compound	symmetry	observed	functional	remark	result
KNiF₄	P4/mmm	-	r2SCAN+U	the magnetic order is undecided	largest atomic moment 1.08 μB; magnetisation 0.14 T; size of the spin polarisation at Fermi level 100 %; lead of parallel spins over the best other order 2.2 meV per magnetic atom
VCl₃ (vanadium(III) chloride)	P6₃/mcm	-	r2SCAN+rVV10	the magnetic order is undecided	largest atomic moment 1.63 μB; magnetisation 0.00 T
CrO(OH) (chromium oxide hydroxide)	R3m	-	r2SCAN+U+rVV10	-	largest atomic moment 2.42 μB; magnetisation 0.00 T; lead of parallel spins over the best other order -5 meV per magnetic atom
LiMnF₃	R3	-	r²SCAN	the magnetic order is undecided	largest atomic moment 4.17 μB; magnetisation 0.79 T; lead of parallel spins over the best other order -9 meV per magnetic atom
MoReCl₇	P2₁/c	-	r2SCAN+U+rVV10	-	largest atomic moment 2.07 μB; magnetisation 0.00 T
ZnCoSe₂	I4̄2d	-	r2SCAN+rVV10	-	largest atomic moment 2.28 μB; magnetisation 0.00 T; lead of parallel spins over the best other order -118 meV per magnetic atom
Bi₂VO₅	I4mm	-	r2SCAN+rVV10	-	largest atomic moment 0.68 μB; magnetisation 0.00 T; lead of parallel spins over the best other order -31 meV per magnetic atom
Cs₂PtBi₂	Cmcm	-	r2SCAN+rVV10	the magnetic order is undecided	largest atomic moment 0.16 μB; magnetisation 0.00 T; size of the spin polarisation at Fermi level 0.0 %; lead of parallel spins over the best other order -2 meV per magnetic atom
Ni₂P₂O₇ (nickel(II) pyrophosphate)	P3̄1m	-	r2SCAN+rVV10	-	largest atomic moment 1.68 μB; magnetisation 0.00 T; lead of parallel spins over the best other order -13 meV per magnetic atom
FeCo₂Al₃	P4/mmm	-	r²SCAN	-	largest atomic moment 2.07 μB; magnetisation 0.00 T; size of the spin polarisation at Fermi level 0.0 %; lead of parallel spins over the best other order -19 meV per magnetic atom
EuOs₄B₄	P4₂/nmc	-	r²SCAN	-	largest atomic moment 6.49 μB; magnetisation 0.00 T; size of the spin polarisation at Fermi level 0.0 %; lead of parallel spins over the best other order -6 meV per magnetic atom
Fe₂F₅	P2/m	-	r²SCAN	-	largest atomic moment 3.77 μB; magnetisation 0.00 T; size of the spin polarisation at Fermi level 0.0 %; lead of parallel spins over the best other order -39.7 meV per magnetic atom
Mn₄Ni₄Be₂P	P4/nmm	-	r2SCAN+rVV10	the magnetic order is undecided	largest atomic moment 3.60 μB; magnetisation 0.33 T; size of the spin polarisation at Fermi level 19 %; lead of parallel spins over the best other order -244 meV per magnetic atom
NbCo₂Pt	I4/mmm	-	r²SCAN	-	largest atomic moment 1.85 μB; magnetisation 0.00 T; size of the spin polarisation at Fermi level 0.0 %; lead of parallel spins over the best other order -86 meV per magnetic atom
K2VF4	I4/mmm	-	r2SCAN+U	-	largest atomic moment 2.24 μB; magnetisation 0.00 T; lead of parallel spins over the best other order -27 meV per magnetic atom
K₄MnO₃I₂	C2/m	-	r²SCAN	-	largest atomic moment 2.41 μB; magnetisation 0.00 T; lead of parallel spins over the best other order -157 meV per magnetic atom
ThCo₃Ni₂	P6/mmm	-	r2SCAN+rVV10	-	largest atomic moment 1.68 μB; magnetisation 0.00 T; size of the spin polarisation at Fermi level 0.0 %; lead of parallel spins over the best other order -22 meV per magnetic atom
La2Co3	Cmce	ordered moment 0.35 μB (powder, for Co, neutron diffraction)	r²SCAN	-	largest atomic moment 1.64 μB; magnetisation 0.00 T; size of the spin polarisation at Fermi level 0.0 %; lead of parallel spins over the best other order -33 meV per magnetic atom
Sr₂HoWO₆	C2/m	-	r2SCAN+U	4f moments left out	largest atomic moment 0.42 μB; magnetisation 0.00 T; lead of parallel spins over the best other order -15 meV per magnetic atom
Cs2Co2O5	P21	-	r2SCAN+U	-	largest atomic moment 2.80 μB; magnetisation 0.00 T; lead of parallel spins over the best other order -404.3 meV per magnetic atom
Mn2GeO6	P21	-	r²SCAN	-	largest atomic moment 2.42 μB; magnetisation 0.00 T; lead of parallel spins over the best other order -38 meV per magnetic atom
CuF₂ (cupric fluoride)	Pna2₁	CuF2 (monoclinic distorted rutile, P21/c): ordered moment 0.75 μB (for Cu, neutron powder diffraction)	r2SCAN+D4	-	largest atomic moment 0.74 μB; magnetisation 0.00 T; lead of parallel spins over the best other order -24 meV per magnetic atom
Mn₃Rh₄Bi	R3̄m	-	r2SCAN+rVV10	-	largest atomic moment 3.99 μB; magnetisation 1.36 T; size of the spin polarisation at Fermi level 77 %; lead of parallel spins over the best other order 38 meV per magnetic atom
Co₂As₂O₇ (cobalt pyroarsenate)	C2/m	-	r2SCAN+U	-	largest atomic moment 2.57 μB; magnetisation 0.00 T; lead of parallel spins over the best other order -2 meV per magnetic atom